[PBE] orthorhombic ordered Cd0.5Zn0.5O (Pmc21), ε_[001] = +1%, uniaxial: lattice parameter a = 3.420 Å, unit cell dimension b = 6.026 Å, cell parameter along the c axis = 5.616 Å, ρ = 6.020 g/cm3, ⟨dNN⟩ = 2.053 Å, minimum distance from O to its nearest neighbors = 1.991 Å
[rev-vdW-DF2] ε-gallium telluride: lattice parameter a = 4.107 Å, cell parameter along the c axis = 16.79 Å, ρ = 5.345 g/cm3, ⟨dNN⟩ = 2.572 Å, minimum distance from Ga to any other atom = 2.450 Å; vs lab value: GaTe (monoclinic, C2/m): density = 5.44 g/cm³
[PBEsol] wurtzite indium nitride (P63mc): lattice parameter a = 3.537 Å, cell parameter along the c axis = 5.714 Å, ρ = 6.912 g/cm3, ⟨dNN⟩ = 2.156 Å; vs lab value: a = 3.54, c = 5.705 Å (hexagonal), density = 6.78 g/cm³ (wurtzite)
[PBE] RuIr3O8 (Cmmm): lattice parameter a = 6.413 Å, unit cell dimension b = 6.414 Å, cell parameter along the c axis = 6.348 Å, ρ = 10.25 g/cm3, ⟨dNN⟩ = 1.975 Å
[PBEsol] BaSrZrTiO6 (Pmmm): lattice parameter a = 4.074 Å, unit cell dimension b = 5.713 Å, cell parameter along the c axis = 5.719 Å, ρ = 5.738 g/cm3, ⟨dNN⟩ = 2.160 Å
[PBE] cubic vanadium nickel carbide V4Ni2C (Fd-3m): lattice parameter a = 10.91 Å
[rev-vdW-DF2] orthorhombic chlorine trifluoride (ClF3) (Cmc21) (remark: doubtful): lattice parameter a = 5.381 Å, unit cell dimension b = 7.304 Å
[PBE+U] tetragonal europium platinum sulfide EuPt2S3 (P41212): lattice parameter a = 6.821 Å, cell parameter along the c axis = 12.11 Å
[PBEsol] Te2P2O9 (Cc), +1% uniaxial strain along [100]: lattice parameter a = 5.432 Å, unit cell dimension b = 13.60 Å, cell parameter along the c axis = 9.609 Å, ρ = 4.434 g/cm3, ⟨dNN⟩ = 1.640 Å, minimum distance from O to its nearest neighbors = 1.552 Å; vs lab value: Te2P2O9 (Cc): a = 5.382, b = 13.699, c = 9.587 Å (single crystal, 298 K, single-crystal X-ray diffraction, on the paper's own axes)
[PBE+D3(BJ)] orthorhombic Al3B3N4P2 (Amm2): lattice parameter a = 6.703 Å, unit cell dimension b = 2.875 Å, cell parameter along the c axis = 16.83 Å, ρ = 2.369 g/cm3, ⟨dNN⟩ = 1.646 Å
[PBEsol] purple plague (AuAl2), at 16 gigapascals: lattice parameter a = 5.789 Å, ρ = 8.591 g/cm3, ⟨dNN⟩ = 2.507 Å, minimum distance from Au to its nearest neighbors = 2.507 Å, maximum distance from Au to its first-shell neighbors = 2.507 Å, ΔV/V = -10.24 %; vs lab value: AuAl2 (fcc, Fm-3m) at ambient pressure: density = 7.71 g/cm³ (X-ray density from lattice constant); AuAl2 (fluorite, Fm-3m) at ambient pressure: a = 6 Å (298 K)
[PBE] hexagonal sodium zirconium tungsten sulfide Na2ZrWS4 (P-6m2): lattice parameter a = 3.522 Å, cell parameter along the c axis = 14.14 Å, ρ = 4.911 g/cm3, ⟨dNN⟩ = 2.595 Å, minimum distance from Zr to its nearest neighbors = 2.606 Å, maximum distance from Zr to its first-shell neighbors = 2.606 Å
[PBE] monoclinic cadmium manganese zinc selenide CdMn2ZnSe4 (Pm), (100) in-plane biaxial strain of +1.5%: lattice parameter a = 7.111 Å, unit cell dimension b = 4.241 Å, cell parameter along the c axis = 7.351 Å, ρ = 4.807 g/cm3, ⟨dNN⟩ = 2.525 Å, minimum distance from Se to its nearest neighbors = 2.473 Å
[PBE] monoclinic intermetallic Cu7Zn (P2/m), (001) in-plane biaxial strain of +1.6%: lattice parameter a = 4.537 Å, unit cell dimension b = 2.644 Å, cell parameter along the c axis = 8.486 Å, ρ = 8.464 g/cm3, ⟨dNN⟩ = 2.570 Å, minimum distance from Cu to its nearest neighbors = 2.558 Å
[PBE] cubic intermetallic Fe9Co7 (Pm-3m): lattice parameter a = 5.688 Å, ρ = 8.258 g/cm3, ⟨dNN⟩ = 2.462 Å, minimum distance from Fe to its nearest neighbors = 2.462 Å, maximum distance from Fe to its first-shell neighbors = 2.464 Å
[PBEsol] ThCr2Si2-type Co2LaP2 (I4/mmm), ferromagnetic configuration (remark: doubtful): lattice parameter a = 3.735 Å, cell parameter along the c axis = 11.09 Å; vs lab value: Co2LaP2 (I4/mmm): a = 3.815, c = 11.04 Å